GaAlSe3, sheet by HISS => electron affinity χ 3.78 eV
Ba₂MgH₆(111) surface (No. 225), 4.6 Å film by rev-vdW-DF2 => electron affinity χ 1.46 eV
NaCN₄H₃O (No. 51), 2D sheet, 2 layers by rev-vdW-DF2 => electron affinity χ 2.23 eV
ordered Mg₀.₅Cd₀.₅O(010) surface (No. 59), 6.7 Å film by DFT-PBEsol => electron affinity χ 3.71 eV
ordered Cd₀.₇₅Hg₀.₂₅Se(110) surface (No. 26), 11.3 Å film by vdW-DF-cx => electron affinity χ 4.68 eV
Cu₂O(110) surface (No. 63), 13.1 Å film by SOGGA => electron affinity χ 4.72 eV; vs experiment: Cu2O (cuprite, Pn-3m): electron affinity 3.2 eV
WMo₄S₄Se₆, arsenic substitutional on sulfur (AsS) (site 4 of 4) in a sheet, 12.5% As by DFT-r2SCAN (remark: doubtful) => electron affinity χ 5.79 eV
TlNO₂(101̄0) surface (No. 152), 15.9 Å film by HSE12s (remark: doubtful: the cells may differ in a second way, such as a distortion that only some of them made, so their differences needn't come from the stated change) => electron affinity χ 2.74 eV
NaBeP(101) surface (No. 129), 13.0 Å film by DFT-r2SCAN => electron affinity χ 3.55 eV
Ca₂AgAuAs₂, (112̄0) slab, about 9 Å thick by DFT (LDA) => electron affinity χ 3.73 eV
Sn₃Se₄(001) surface (No. 12), 6.2 Å film by vdW-DF2 => electron affinity χ 4.30 eV
Rb₃LuF₆(010) surface (No. 12), 13.1 Å film by DFT-HSE06 => electron affinity χ 1.40 eV
Ba₂Cu₂O₃(100) surface (No. 12), 6.5 Å film by rVV10 => electron affinity χ 2.03 eV
Pb₄O₂SBr₂ (No. 12), 2D sheet, 2 layers by DFT-HSE06 => electron affinity χ 3.38 eV
Ta₂SnO₆(110) surface (No. 12), 10.6 Å film by DFT-PBEsol => electron affinity χ 4.47 eV
InSb₃S₂Te₄ (No. 1), 2D sheet, 1 layer by HISS => electron affinity χ 4.84 eV
BaAgSbSe₃(010) surface (No. 11), 8.5 Å film by DFT-HSE06 => electron affinity χ 3.03 eV
Bi₂O₂ClBr, 2D sheet, under -2% of biaxial strain in its plane by DFT-HSE06 => electron affinity χ 4.13 eV
LiCaAs, (001) slab, about 8 Å thick, with Ba for the outermost Ca by DFT (LDA) => electron affinity χ 1.50 eV
ZrSnS₄, 2D sheet by DFT-PBEsol => electron affinity χ 6.30 eV
AgBO₂(110) surface (No. 122), 14.8 Å film by DFT-r2SCAN => electron affinity χ 4.06 eV
Cd₄ZnSSe₄(112̄0) surface (No. 160), 8.4 Å film by mBEEF => electron affinity χ 4.20 eV
MgTl₂Cl₄(010) surface (No. 12), 9.5 Å film by HISS => electron affinity χ 2.70 eV
UBi₂O₆(112̄0) surface (No. 164), 5.8 Å film by DFT-r2SCAN => electron affinity χ 4.23 eV